Crystal	Space group	Case	observed	Method	Result
Sn2TiSi3O12	No. 3	biaxially strained by +1% in the (100) plane	-	rigid-ion Morse (force field)	energy relative to the unstrained cell 0.441 meV/atom; mean in-plane stress, positive in tension 0.426 GPa
Ti2HfC3 (titanium hafnium carbide)	No. 139	-	-	PBEsol	volume 11 Å³ per atom
WSO6	P4/mmm	-	-	PBE	volume 13 Å³ per atom
KBiHf2O6 (potassium bismuth hafnium oxide)	No. 225	-	-	PBEsol	energy relative to the Amm2 structure 152.2 meV/atom
CaCd2P2	P-3m1	-2% biaxial strain in the (0001) plane	unstrained CaCd2P2 (P-3m1): band gap = 1.58 eV (powder, photoluminescence)	PBEsol	theoretical band gap 0.9 eV
intermetallic PtCu3Al8	No. 21	biaxially strained by +1.5% in the (001) plane	-	PBE	density of states within about 0.4 eV of the Fermi level 0.398 states/eV per atom; energy relative to the unstrained cell 3.218 meV/atom; mean in-plane stress, positive in tension 2.069 GPa
ZrTa2C3	C2/c	-	-	revPBE	theoretical band gap 0.0 eV
RhCu	P63/mmc	-	-	PBEsol	density of states within about 0.2 eV of the Fermi level 1.491 states/eV per atom; mean Fermi velocity 2.737 10⁵ m/s
InAlSb2 (indium aluminum antimonide)	No. 156	uniaxial strain ε = +1% along [11-20]	-	PET-OMAD-S (machine-learned potential)	lowest optical phonon at the zone centre (negative if imaginary) 39.02 cm⁻¹
SnGeSSe	Pm	+2% biaxial strain in the (001) plane, other dimensions held	-	HSE06@PBE	theoretical band gap 1.3 eV
H2ZnO2	-	two-dimensional (2D) nanosheet, +0.5% equibiaxial in-plane strain	-	PBE+D3	ionization energy 4.1 eV
InGaAl2N4 (indium gallium aluminum nitride)	No. 6	-	-	PBEsol	lowest optical phonon at the zone centre (negative if imaginary) 114.7 cm⁻¹; mean electronic relative permittivity 5.651; long-wavelength refractive index (mean over directions) 2.377
pyrargyrite (silver orthothioantimonite)	-	P = 1 GPa	-	HSE06	theoretical smallest direct gap 2.199 eV
EuZn2PAs	P3m1	-	-	SevenNet-0 (machine-learned potential)	formation energy -0.7 eV per atom
ZrTi3Si8	Pmm2	-	-	MACE-MPA-0 (machine-learned potential)	volume 15 Å³ per atom
Ga2Al3Sb5 (gallium aluminum antimonide)	No. 160	-	-	LDA	hole mass (harmonic mean over directions) 0.109 m_e